Computed values

chromium fluoride (CrF$_3$) (R-3c) | LDA | maximum site-projected spin moment: 2.372 μ_B; vs experiment: ordered moment = 3 μB (for Cr, 4.2 K)
hexagonal GdH$_3$O$_3$(0001) surface, 9.1-Å-thick slab | PBE | maximum site-projected spin moment: 6.794 μ_B
delafossite CrAgO$_2$ | LDA+U (remark: not the ground state) | maximum site-projected spin moment: 2.928 μ_B
tetrataenite (FeNi) | HSE06 | maximum site-projected spin moment: 3.186 μ_B; vs experiment: Fe0.5Ni0.5 (alloy, Fm-3m): ordered moment = 2.54 μB (single crystal, for Fe, 300 K, disordered, neutron scattering)
Ge$_{18}$Si$_{23}$P (Cm) | r2SCANh (remark: doubtful) | maximum site-projected spin moment: 0.015 μ_B
MnCrAl2O4Cl4 (Fmm2), sheet, 1 layer | LDA+U | maximum site-projected spin moment: 3.924 μ_B
GeSi$_7$ (Pm), neutral germanium-site vacancy (V$_\text{Ge}$), 32-atom supercell | LAK | maximum site-projected spin moment: 0.250 μ_B
CoAu3 (Pm-3m) | PBEsol (remark: not the ground state) | maximum site-projected spin moment: 1.628 μ_B | orientationally averaged unscreened plasma frequency: 6.187 eV | ⟨ρλ⟩ (orientational average): 8.448 10⁻¹⁶ Ω m² | ΔH$_{mix}$ from the Fm-3m end members Au and Co: 242.3 meV per atom
Ge$_3$Si$_3$N$_8$ (Pm), neutral germanium-site vacancy (V$_\text{Ge}$) (site 1 of 3), 28-atom supercell | PBE | maximum site-projected spin moment: 0.913 μ_B
rock salt CeAs, neutral cerium-site vacancy (V$_\text{Ce}$), 32-atom supercell | HSEsol | maximum site-projected spin moment: 0.970 μ_B
NaFeF3 (Cmcm), (110) surface, 9.0 Å film | PBE (remark: doubtful: differences from other cells or methods may come from unequal k-meshes, smearings or other settings) | maximum site-projected spin moment: 3.408 μ_B
ZrO2 (Pca21), Nb substituting for Zr, 12.5% Nb | PBEsol (remark: doubtful) | maximum site-projected spin moment: 0.615 μ_B
IrCo$_2$Ni intermetallic (P3m1), nickel-site iron (Fe$_\text{Ni}$) (next to 6 Co and 6 Ni), doped with 25% iron | PBEsol | maximum site-projected spin moment: 2.396 μ_B
CuCrAsBr (R3m), (11-20) surface, 7.4 Å film | PBE | maximum site-projected spin moment: 3.031 μ_B
LiFeVO4 (Cmcm) | LDA | maximum site-projected spin moment: 3.485 μ_B
cadmium scandium oxide (CdSc$_2$O$_4$) (Fd-3m), neutral scandium-site vacancy (V$_\text{Sc}$), 28-atom supercell | PBEsol | maximum site-projected spin moment: 0.419 μ_B
pyrochroite H2MnO2 (P-3m1), sheet, 1 layer | HSE06 (remark: not the ground state) | maximum site-projected spin moment: 4.608 μ_B
lithium iron nickel oxide (Li$_2$FeNiO$_4$) (I-4m2), neutral nickel-on-lithium antisite defect (Ni$_\text{Li}$) (site 2 of 2), 32-atom supercell | PBEsol | maximum site-projected spin moment: 2.879 μ_B
sodium chromium fluoride (NaCrF$_4$) (P2/m) | r2SCAN | maximum site-projected spin moment: 2.355 μ_B
ZrHfSi$_2$O$_8$ (I-4), oxygen-site nitrogen (N$_\text{O}$) (site 1 of 2), sublattice concentration 1/16 | PBE (remark: doubtful) | maximum site-projected spin moment: 0.492 μ_B
sodium lithium fluoride (Na$_5$LiF$_6$) (P-3m1), neutral fluorine-site vacancy (V$_\text{F}$) (site 2 of 3), 36-atom supercell | PBE | maximum site-projected spin moment: 0.021 μ_B
rock salt InN (Fm-3m), nitrogen-site silicon (Si$_\text{N}$), sublattice concentration 1/16 | r2SCAN | maximum site-projected spin moment: 0.116 μ_B
DyAl2 (Fd-3m) | PBE | maximum site-projected spin moment: 4.633 μ_B; vs experiment: ordered moment = 9.5 μB (C15, for Dy, neutron diffraction)
hexagonal perovskite NiRbCl$_3$ | PBEsol | maximum site-projected spin moment: 1.411 μ_B; vs experiment: ordered moment = 1.2 μB (for Ni, neutron diffraction)